DFT results

compound; symmetry; case; measured; theory; remark; result
orthorhombic titanium vanadium germanide TiVGe₄; F222; -; -; PET-OMat-S (machine-learned potential); -; "G_Hill 84.80 GPa; Young's modulus (Voigt–Reuss–Hill average) 206.5 GPa; ν (Hill average) 0.217; longitudinal sound speed in the polycrystalline material 5.816 km s⁻¹; polycrystalline transverse sound velocity 3.495 km s⁻¹; elastic Debye temperature θD 461.4 K"
CuNi2S4; Fd-3m; -; -; SevenNet-0 (machine-learned potential); without LO-TO splitting; ω_max(Γ) 450 cm⁻¹
rhombohedral TiSiC₂; R3m; -2% (0001) biaxial strain; -; HSEsol; -; computed electronic band gap 1.93 eV
rhombohedral perovskite lanthanum manganite; -; -; LaMnO3 (Pnma): ordered moment = 3.7 μB (for Mn); r2SCAN; -; maximum spin magnetic moment on a single atom 3.392 μ_B
monoclinic ordered In₀.₇₅Ga₀.₂₅P; Cm; -; -; PBEsol; -; mean atomic volume 24.0 Å³/atom
trigonal chromium hafnium niobium nitride CrHf₄NbN₆; P3̄m1; -; -; r2SCAN+rVV10; -; computed electronic band gap 0.00 eV
Al2PSb; R3m; +1.6% biaxial strain in the (0001) plane; -; PBE; -; mean atomic volume 26.0 Å³/atom
tetragonal magnesium silver phosphide MgAg₅P; P4/mmm; -; -; PBEsol; -; formation energy from the elements -0.02 eV/atom
orthorhombic lithium lanthanum lead phosphide LiLaPbP₂; Pmmm; -2.25% equibiaxial strain in (001), other strain components zero; -; vdW-DF-cx; doubtful; E_strained − E_unstrained 12.08 meV atom⁻¹
NbWMo2S8; Cm; at 1.5 GPa; -; PBE+D3(BJ); doubtful; N(E) within ~0.4 eV of EF 0.239 states/eV per atom
HfTiTaN3; P3m1; -; -; PBEsol; doubtful: it includes the strain energy of another functional's geometry; formation energy from the elements -1.87 eV/atom
hexagonal GeHfO₄; P6̄m2; -; GeHfO4 (I41/a): volume = 10.34 Å³/atom (diffraction); r2SCAN; -; mean atomic volume 25.2 Å³/atom
CdZnF4; Cmmm; -; -; HSE06@PBE; -; computed electronic band gap 5.30 eV
monoclinic intermetallic WTaAl₆; C2/m; -; -; PET-OMAD-S (machine-learned potential); -; "G_Hill 73.79 GPa; Young's modulus (Voigt–Reuss–Hill average) 187.6 GPa"
cubic RbO₄Cl; F4̄3m; -; volume = 18.65 Å³/atom (diffraction); PBE+D3(BJ); -; mean atomic volume 18.9 Å³/atom
rhombohedral lithium niobium silver oxide LiNb₂AgO₆; R32; uniaxial strain ε = +1% along [0001]; -; PBEsol; -; strain averaged over the two transverse directions -0.335 %
orthorhombic yttrium scandium indium nitride Y₃ScIn₂N₆; Pmmm; -; -; r2SCAN; -; mean atomic volume 13.6 Å³/atom
tetragonal potassium lanthanum ruthenium oxide KLaRu₂O₆; P4/mmm; +4.5% shear deformation between [100] and [001]; -; PBE; -; "N(E) within ~0.2 eV of EF 0.704 states/eV per atom; E_strained − E_unstrained 5.325 meV atom⁻¹; σ_shear 3.059 GPa"
cubic perovskite lead titanium oxide; -; P = 8 GPa; -; PBEsol; -; computed electronic band gap 1.52 eV
trigonal TaSiC₂; P3m1; P3m1 configuration, 12% heteroatomic pairs; -; PBEsol; -; "N(E) within ~0.4 eV of EF 0.219 states/eV per atom; energy relative to the ordered P63mc structure -131.0 meV atom⁻¹"
Sb₂S₃ (antimony(III) sulfide); -; 2D sheet, ΔL/L0 = +2% along the in-plane direction orthogonal to a shortest lattice vector, other dimensions clamped; -; HSE06; -; computed lowest direct band-gap energy E_dir 2.062 eV
rhombohedral ordered Sn₀.₇₅Si₀.₂₅O₂; R3̄; uniaxial strain ε = +2% along [112̄0]; -; vdW-DF-cx; doubtful; reciprocal of the direction-averaged inverse hole effective mass 2.018 m_e
monoclinic intermetallic NiCu₇; C2/m; +2.4% equibiaxial strain in (001), other strain components zero; -; r2SCAN; -; N(E) within ~0.2 eV of EF 0.364 states/eV per atom
tetragonal tantalum titanium carbide TaTi₄C₅; I4/mmm; +1.6% (100) biaxial strain; -; PBEsol; -; computed electronic band gap 0.00 eV